When rock-salt NaF (Fm-3m) is calculated with DFT (PBE) (remark: without LO-TO splitting), the top optical phonon is 229 cm⁻¹. Experiment gives NaF (Fm-3m) a highest zone-centre phonon of 250.5 cm⁻¹.
We ran DFT (PBE) on Ag2PdO2 (Immm, orthorhombic) (at p = 2 GPa) and found that its lowest optical phonon at the zone centre (negative if imaginary) is 30.13 cm⁻¹.
We ran CHGNet 0.3.0 (machine-learned potential) on Pb2SnSeTe2 (Imm2) (+1.6% biaxial strain in the (010) plane) and found that its volume is 33 Å³ per atom.
When Ca2RhVO6 (P4/mmm, tetragonal) is calculated with DFT (PBE), the density of states within about 0.2 eV of the Fermi level is 0.448 states/eV per atom.
When CuRu3Al2 (P-3m1, trigonal) (with the lattice vectors of NbRu3Al2) is calculated with DFT-LDA, the calculated band gap is 0.0 eV.
We ran DFT (PBE) on GeTi2O6 (C222) and found that its volume is 19 Å³ per atom.
When CdMnSe2 (Pm, monoclinic) (under biaxial strain of +3% in the (100) plane) is calculated with DFT (r2SCAN), the hole mass (harmonic mean over directions) is 0.446 m_e, the largest spin moment on one atom is 4.409 μB, the energy relative to the unstrained cell is 12.51 meV/atom and the mean in-plane stress, positive in tension is 2.440 GPa.
We ran SevenNet-l3i5 (machine-learned potential) on zinc-blende CdS (F-43m) (-1.5% biaxial strain in the (111) plane) and found that its energy relative to the unstrained cell is 3.165 meV/atom and its mean in-plane stress, positive in tension is -1.299 GPa.